crystal & space group & case & method & remark & result & experimental value \\
\hline
NbMo$_{11}$Al$_{4}$ & Amm2, orthorhombic & neutral Nb-on-Mo antisite defect (Nb$_{Mo}$) (site 1 of 6), 32-atom cell, chemical potentials of the pure elements & r2SCAN+SOC & doubtful: it includes the strain energy of another functional's geometry & E$_{f}$ -0.1 eV & - \\
anti-CdI2-type Ta$_{2}$C & - & Ir substituting for Ta (Ir$_{Ta}$), substituted fraction x = 1/18 & MS-B86bl & doubtful: it includes the strain energy of another functional's geometry & substitution energy E$_{sub}$ 1.8 eV & - \\
Hg2Zn4S3Se3 & P1 & - & OFR2 & - & calculated maximum gap around the Fermi energy 0.550 eV; calculated energy gap between occupied and unoccupied states 0.550 eV & - \\
PbSnS$_{2}$ & R-3m, rhombohedral & In substituting for Sn (In$_{Sn}$), substituted fraction x = 1/7 & PET-OMAD-S (machine-learned potential) & - & substitution energy E$_{sub}$ 0.1 eV & - \\
TiPtSi & P6$_{3}$mc, hexagonal & neutral Pt-on-Si antisite defect (Pt$_{Si}$), 36-atom cell, chemical potentials of the pure elements & r2SCAN+SOC & - & E$_{f}$ 1.0 eV & - \\
Co$_{6}$Ni$_{4}$ZnSi$_{19}$ & C2, monoclinic & - & r2SCAN+rVV10 & - & N(E) within ~0.4 eV of E$_{F}$ 0.260 states/eV per atom & - \\
BaAgBi(11-20) surface & P-6m2, hexagonal & 9.7 Å thick film & HSE06 & doubtful: it includes the strain energy of another functional's geometry & specific surface energy 0.6 J m-2 & - \\
Nb14VSn & P4/mmm & neutral Nb vacancy (site 2 of 5), 32-atom cell, from the pure elements & optB88-vdW & doubtful: it includes the strain energy of another functional's geometry & E$_{f}$ 2.1 eV & - \\
HfV$_{2}$Ga$_{4}$(101) surface & I4/mmm, tetragonal & 4.0 Å thick film & HSE06 & - & calculated band gap 0.0 eV & bulk HfV2Ga4 (I4/mmm): band gap = 0 eV (a metal, no gap) \\
TiTaAl$_{2}$ & P4/mmm, tetragonal & Zn substituting for Al (Zn$_{Al}$), substituted fraction x = 1/16 & BEEF-vdW & - & N(E) within ~0.4 eV of E$_{F}$ 0.641 states/eV per atom & - \\
Mg$_{2}$TiGeN$_{4}$ & Pmn2$_{1}$, orthorhombic & - & MN15-L & - & calculated band gap 3.4 eV & - \\
NiAgCu$_{4}$Al$_{2}$ & R3m, rhombohedral & neutral Al-on-Ag antisite defect (Al$_{Ag}$), 32-atom cell, chemical potentials of the pure elements & PBEsol & - & E$_{f}$ -0.5 eV & - \\
Nb$_{2}$AlC MAX phase & - & Cd substituting for Al (Cd$_{Al}$), substituted fraction x = 1/8 & r2SCAN & - & N(E) within ~0.4 eV of E$_{F}$ 0.364 states/eV per atom & - \\
CoCrO4 & C2/c & Nb substituting for Cr, 1 in 6 & HSE06 & doubtful: the cell isn't fully relaxed & substitution energy E$_{sub}$ -2.3 eV & - \\
Sb$_{2}$SSe$_{2}$ & C2/m, monoclinic & - & HSE06+D3(BJ) & - & atomic volume 25 Å^3/atom & - \\
Mg$_{4}$ScSe$_{5}$(100) surface & I4/mmm, tetragonal & 7.7 Å thick film & r2SCAN+SOC & - & vacuum work function 3.2 eV & - \\
Ti$_{2}$TaSi$_{6}$ & C222, orthorhombic & - & PBEsol & - & calculated band gap 0.0 eV & - \\
TiVO4 & P212121 & - & WC & - & N(E) within ~0.4 eV of E$_{F}$ 0.300 states/eV per atom; degree of spin polarisation around E$_{F}$ 94.95 %; largest local spin magnetic moment μ$_{spin}$ 0.971 μ_B & - \\
SnGe & R3m, rhombohedral & neutral native Ge interstitial (Ge$_{i}$), 32 atoms/cell & LDA & - & N(E) within ~0.4 eV of E$_{F}$ 0.185 states/eV per atom & - \\
K$_{2}$SrThSe$_{4}$ & P2/m, monoclinic & Ce substituting for Th (Ce$_{Th}$), substituted fraction x = 1/4 & HSE06 & - & calculated maximum gap around the Fermi energy 1.979 eV; calculated energy gap between occupied and unoccupied states 1.979 eV & - \\
Sc$_{2}$HfZr$_{5}$N$_{8}$ & I4/mmm, tetragonal & - & rev-vdW-DF2 & doubtful: it includes the strain energy of another functional's geometry & ΔE$_{mix}$ vs. Pm-3m ScZr$_{3}$N$_{4}$ and Pm-3m ScHf$_{3}$N$_{4}$ -1.872 meV per atom & - \\
TiNb(110) surface & P4/mmm, tetragonal & 7.2 Å thick film & SOGGA & - & N(E) within ~0.2 eV of E$_{F}$ 1.722 states/eV per atom & - \\
Mn8P2Sb5As & Cm & - & PBEsol & - & density 7.937 g/cc; mean nearest-neighbour distance 2.378 angstrom; lattice parameter along the a axis 11.48 angstrom; unit-cell edge length b 6.940 angstrom; length of lattice vector c 8.459 angstrom; conventional unit cell angle β 132.6 deg & - \\
IrPtGe$_{4}$(110) surface & I4$_{1}$/amd, tetragonal & 8.4 Å thick film & PBEsol & - & specific surface energy 1.1 J m-2 & - \\